FeGaB (Cmcm)
functional: r2SCAN
remark: the magnetic order is undecided
magnetization M: 0.63 μ_B/atom

hexagonal manganese ruthenium silicide (MnRuSi) (P-62m)
functional: r2SCAN
magnetization M: 1.35 μ_B/atom

orthorhombic calcium titanium oxide (Ca₂TiO₄) (Pbam)
functional: r2SCAN
volume per atom: 12.1 Å³ per atom

tetragonal thallium zirconium oxide (TlZr₂O₂) (I4/mmm)
functional: r2SCAN
density: 8.63 g/cm3
decomposition energy ΔE_d (compound minus competing phases): 91 meV/atom
cohesive energy per atom: 6.06 eV/atom
density of states at the Fermi level: 0.41 per eV per atom

hexagonal cobalt tin germanide (Co₂Sn₂Ge) (P-6m2)
functional: r2SCAN
density: 7.98 g/cm3
decomposition energy ΔE_d (compound minus competing phases): 179 meV/atom
cohesive energy per atom: 3.83 eV/atom
density of states at the Fermi level: 0.54 per eV per atom

γ-Ni, spin polarization neglected
functional: r2SCAN
volume per atom: 10.4 Å³ per atom
measured: Ni (Fm-3m): volume 10.94 Å³/atom (293 K, diffraction)

hexagonal intermetallic K₂MgSn (P6₃/mmc)
functional: r2SCAN
modulus of elasticity in shear: 12 GPa
Young's modulus (Y): 29 GPa

tetragonal Ta(CN₂)N (P4₂/m)
functional: r2SCAN+rVV10
ΔE_f: -0.58 eV/atom

tetragonal intermetallic ZrIn (P4/mmm)
functional: r2SCAN
ΔE_f: -0.43 eV/atom

tetragonal BaSr₂Fe₄Ru₂Ge₆ (I4/mmm), (001) face
functional: r2SCAN
surface energy γ: 0.72 J/m2

Na6Cd2O2(O2)3 (P3m1), (10-11) surface
functional: r2SCAN+rVV10
remark: may be polar
surface energy γ: 0.79 J/m2

monoclinic bismuth manganese fluoride (BiMnF₆) (P2₁/m)
functional: r2SCAN+U+rVV10
computed min. direct gap: 1.32 eV

hexagonal barium strontium silicide (Ba₂Sr₃Si₇) (P-62m)
functional: r2SCAN
bulk modulus B: 50 GPa

orthorhombic Li₂NiO₂
functional: r2SCANh
computed bandgap energy: 2.75 eV

trigonal niobium chromium phosphide (NbCr₂P₂) (P-3)
functional: r2SCAN
magnetization M: 0.00 μ_B/atom

Ba2CuCoN2 (P2/c)
functional: r2SCAN
max. atomic moment: 1.45 μ_B
saturation magnetic polarisation J_s: 0.00 T
energy of the lowest non-ferromagnetic order relative to the ferromagnetic state: -219 meV per magnetic atom

rhombohedral mercury iron oxide (HgFeO₃) (R-3c)
functional: r2SCAN
remark: the magnetic order is undecided
max. atomic moment: 3.17 μ_B
saturation magnetic polarisation J_s: 0.85 T
abs(P(E_F)): 100 %
energy of the lowest non-ferromagnetic order relative to the ferromagnetic state: 3 meV per magnetic atom

Fe7Co8Sn (Pm-3m)
functional: r2SCAN, harmonic
lowest optical phonon frequency ω_opt(Γ) in r2SCAN (< 0 if imaginary): 145 cm^-1
frequency of the top phonon branch at Γ at the r2SCAN level, ignoring LO-TO splitting: 318 cm^-1
r2SCAN minimum phonon frequency ω_min over cell-doubling modes (< 0 if imaginary): 108 cm^-1
largest imaginary phonon frequency (r2SCAN, given as negative, 0 if none): 0 cm^-1
maximum phonon energy ħω_max (r²SCAN): 319 cm^-1
mean phonon wavenumber at the r²SCAN level: 220 cm^-1

tetragonal thallium bismuth telluride (Tl₉BiTe₆) (I4/m), (121) face
functional: r2SCAN+rVV10
remark: perhaps lowered by a distortion
surface energy γ: 0.37 J/m2

hexagonal neodymium palladium antimonide (NdPd₂Sb) (P6₃/mcm), spin polarization neglected
functional: r2SCAN+rVV10
ΔE_f: -0.96 eV/atom

tetragonal cobalt fluoride (CoF₃) (I4/mcm)
functional: r2SCAN+U
magnetization M: 0.00 μ_B/atom

triclinic yttrium niobium oxide (YNbO₃) (P-1)
functional: r2SCAN
magnetization M: 0.00 μ_B/atom

rhombohedral MgScGaHfO₆ (R3), spin polarization neglected
functional: r2SCAN
density: 6.25 g/cm3
cohesive energy per atom: 6.36 eV/atom

orthorhombic zirconium platinum silicide (Zr₄PtSi₄) (Amm2), (104) face
functional: r2SCAN
surface energy γ: 2.04 J/m2

orthorhombic sodium mercury arsenide (NaHgAs) (Pnma), (100) face
functional: r2SCAN
WF: 2.79 eV

ZnGa2As2 (P3m1)
functional: r2SCAN+rVV10
volume per atom: 21.9 Å³ per atom

monoclinic lanthanum gallium oxide (LaGa₃O₆) (P2₁/c)
functional: r2SCAN
ΔE_f: -2.52 eV/atom

orthorhombic barium lanthanum niobium arsenide (Ba₂La₂NbAs₅) (Pnma)
functional: r2SCAN
magnetization M: 0.00 μ_B/atom

trigonal intermetallic V₂MnCo₃ (P-3m1), (10-13) face
functional: r2SCAN+rVV10
surface energy γ: 3.00 J/m2

orthorhombic InSnSiN₃ (Pna2₁)
functional: r2SCAN+rVV10
volume per atom: 15.4 Å³ per atom

hexagonal hafnium manganese silicide (Hf₂Mn₃Si) (P6₃/mmc), (10-12) face
functional: r2SCAN
surface energy γ: 2.33 J/m2

Ni5SbS2 (I4/mmm)
functional: r2SCAN
ΔE_f: -0.29 eV/atom